{"compound": "rhombohedral ordered Sc0.5In0.5N", "space_group": "R-3m", "system": "+1.5% (0001) biaxial strain", "method": "DFT (PBEsol)", "atomic volume [A^3/atom]": 12.1}
{"compound": "AuVO2", "space_group": "R-3m", "system": "+2.25% uniaxial strain along [0001]", "method": "PBE+D3(BJ)", "remark": "doubtful", "unit-cell edge length c [Å]": 23.85}
{"compound": "hexagonal ordered Ta0.5Nb0.5N", "space_group": "P-6m2", "system": "+1.5% strain applied along the [11-20] axis", "method": "DFT (PBEsol)", "unit-cell edge length c [Å]": 11.44, "crystal density [g/cm3]": 11.68, "mean nearest-neighbour (NN) spacing [Å]": 2.207, "shortest center-to-vertex distance in the Ta coordination polyhedron [Å]": 2.204, "longest Ta bond length in the first coordination shell [Å]": 2.228, "average Poisson strain [%]": -0.334}
{"compound": "tetragonal Ge2Si", "space_group": "I-4m2", "system": "(110) in-plane biaxial strain of +2%, no out-of-plane cell relaxation", "method": "GLLB-SC", "theoretical Eg [eV]": 0.71}
{"compound": "orthorhombic Fe2GaO4", "space_group": "Imma", "system": "-1% (100) biaxial strain", "method": "DFT (PBEsol)", "atomic volume [A^3/atom]": 10.2}
{"compound": "Ge3Si7", "space_group": "Cm", "system": "+2.4% uniaxial strain along [100], other dimensions held", "method": "DFT (PBE)", "theoretical Eg [eV]": 0.44, "experimental value": "Si0.70Ge0.30 (alloy, amorphous): optical gap = 1.5 eV (film, hydrogenated amorphous alloy)"}
{"compound": "trigonal Cd3In2", "space_group": "P-3m1", "system": "using the Au3In2 cell parameters", "method": "DFT-LDA", "remark": "doubtful: the k-mesh, or the interpolation on it, may be too coarse", "average DOS within approximately ±0.2 eV of the Fermi level [states/eV per atom]": 0.268}
{"compound": "Re6SnGeC2", "space_group": "P4/mmm", "method": "RPBE", "average DOS within approximately ±0.2 eV of the Fermi level [states/eV per atom]": 0.964}
{"compound": "monoclinic LuScTa2O8", "space_group": "P2", "method": "HSE06 hybrid DFT", "theoretical Eg [eV]": 5.70}
{"compound": "monoclinic PbSi2N4", "space_group": "P2_1/m", "method": "DFT (PBEsol)", "average distance from the Pb site to its 4 nearest neighbors [Å]": 2.111}
{"compound": "hexagonal Ta2Nb2ZrWN6", "space_group": "P-6", "method": "DFT-LDA", "remark": "doubtful: it includes the strain energy of another functional's geometry", "enthalpy of formation [eV atom⁻¹]": -1.44}
{"compound": "tetragonal Sr2HfMnO6", "space_group": "I4/m", "method": "PET-OMat-S (machine-learned potential)", "lowest zone-centre optic mode frequency (negative when imaginary) [cm^-1]": 28.90}
{"compound": "hexagonal antimony(III) iodide", "space_group": "P6_3", "system": "-2.4% strain applied along the [11-20] axis", "method": "r²SCAN+D3(BJ)", "theoretical Eg [eV]": 1.83, "experimental value": "unstrained SbI3 (R-3): band gap = 2.1 eV (single crystal, 295 K, optical absorption)"}
{"compound": "hexagonal AlVN2H", "space_group": "P-6m2", "system": "(0001) in-plane biaxial strain of +2%, no out-of-plane cell relaxation", "method": "DFT (PBEsol)", "average DOS within approximately ±0.2 eV of the Fermi level [states/eV per atom]": 0.244, "DOS spin polarization near EF [%]": -39.83, "largest on-site spin moment [μB]": 0.731, "E(ε) − E(0) [meV/atom]": 9.636, "avg. in-plane stress (+ = tension) [GPa]": 8.670}
{"compound": "CaPbTi2O6", "space_group": "Imm2", "method": "SevenNet-0 (machine-learned potential)", "enthalpy of formation [eV atom⁻¹]": -2.74}
{"compound": "Sc6CdB2Sb", "space_group": "P4/mmm", "system": "+2.4% uniaxial strain along [001]", "method": "DFT (PBE)", "theoretical Eg [eV]": 0.00}
{"compound": "zircon-type thulium orthovanadate", "system": "-1% strain applied along the [110] axis", "method": "DFT (PBE)", "net magnetic moment μ [μB/atom]": 0.33}
{"compound": "L10 titanium monoaluminide", "system": "+2% strain applied along the [100] axis", "method": "DFT (PBE)", "lowest zone-centre optic mode frequency (negative when imaginary) [cm^-1]": 262.0}
{"compound": "rock-salt SnTe", "space_group": "Fm-3m", "method": "DFT (PBEsol)", "theoretical Eg [eV]": 0.00, "experimental value": "band gap = 0.18 eV (NaCl type, 300 K)"}
{"compound": "cubic barium monotelluride", "space_group": "Fm-3m", "system": "using the SrTe cell parameters", "method": "GW (G0W0 from PBE)", "theoretical min. direct gap [eV]": 2.605}
{"compound": "tetragonal GaBP2", "space_group": "P-4m2", "system": "P = 10 GPa", "method": "HSE06 hybrid DFT", "remark": "doubtful: the step to a band edge, which was taken from another method's bands, may not hold here", "theoretical min. direct gap [eV]": 1.231}
{"compound": "alpha-quartz germanium(IV) oxide", "method": "SevenNet-0 (machine-learned potential)", "atomic volume [A^3/atom]": 14.3, "experimental value": "volume = 13.53 Å³/atom (diffraction)"}
{"compound": "monoclinic HfZrTa2Se8", "space_group": "P2/m", "method": "PBE+D3(BJ)", "average DOS within approximately ±0.4 eV of the Fermi level [states/eV per atom]": 0.366}
{"compound": "cubic zirconium", "space_group": "Fm-3m", "method": "WC", "atomic volume [A^3/atom]": 22.3, "experimental value": "Zr (Im-3m): volume = 23.72 Å³/atom (diffraction)"}